DFT results

We ran PET-OMAD-S (machine-learned potential) on NbWO4 (niobium tungsten oxide) in Cmmm and found that its polycrystalline shear modulus in the Voigt-Reuss-Hill approximation is 115.5 GPa and its Hill-averaged Young's modulus is 302.3 GPa. We ran GGA-PBE on ordered Ge0.5Sn0.5O in P4mm and found that its volume is 17 Å³ per atom. We ran r2SCAN+D3(BJ) on SbB5N6 in P3m1 and found that its formation energy is -0.6 eV per atom. When CuIn2PS2 in I-4m2 is calculated with GGA-PBEsol, the formation energy is -0.4 eV per atom. When rocksalt titanium carbide in Fm-3m (under 4 GPa pressure) is calculated with LDA, the electronic density of states near the Fermi level (within about 0.2 eV) is 0.148 states/eV per atom. When cubic Laves phase ThRu2 (+2% isotropic strain within the (001) plane) is calculated with r²SCAN, the volume is 19 Å³ per atom. When unstrained ThRu2 (Fd-3m) is measured, the volume is 18.67 Å³/atom (diffraction). We ran PET-OMat-S (machine-learned potential) on FeAu2Ni intermetallic in P4/mmm (remark: not the ground state) and found that its C44 is 75.57 GPa. When Zr2CP in P4/mmm is calculated with MACE-MPA-0 (machine-learned potential), the formation energy is -0.9 eV per atom. When rhombohedral barium titanate is calculated with GW (G0W0@PBE), the computed bandgap energy is 3.9 eV. As measured, BaTiO3 (P4mm) has a band gap of 3.3 eV (n-type). When a sheet of PtPdSe2S2 (-0.8% biaxial strain in its plane) is calculated with AM05, the EA is 4.2 eV. We ran MACE-MPA-0+D3(BJ) (machine-learned potential) on diopside (calcium magnesium metasilicate) (+1% isotropic strain within the (001) plane) and found that its volume is 11 Å³ per atom. Experimentally, unstrained CaMgSi2O6 (C2/c) has a volume of 10.93 Å³/atom (10 K, diffraction). When PdNb2S6 (palladium niobium sulfide) in C2/m is calculated with LDA, the volume is 18 Å³ per atom. We ran r2SCAN+D3(BJ) on Au8S (gold sulfide) in Immm (optimized from an Immm cell) (remark: doubtful: it includes the strain energy of another functional's geometry) and found that its formation energy is 0.2 eV per atom. We ran r²SCAN on MnAu2 in I4/mmm and found that its net spin moment is 1.4 Bohr magnetons per atom. As measured, MnAu2 (I4/mmm) has a saturation moment per atom of 1.16 μB (tetragonal, in a saturating field, field-induced ferromagnetic state, extrapolated to infinite field and 0 K, magnetization). We ran GGA-PBEsol on hexagonal diamond Si in P63/mmc (+0.5% biaxial strain in the (10-10) plane) and found that its strain energy is 0.651 meV atom⁻¹ and its avg. in-plane stress (+ = tension) is 1.049 GPa. We ran Stillinger-Weber (force field) on ordered Cd0.5Zn0.5Se in P-4m2 and found that its relative total energy (Pmc21 phase taken as zero) is 4.29 meV atom⁻¹.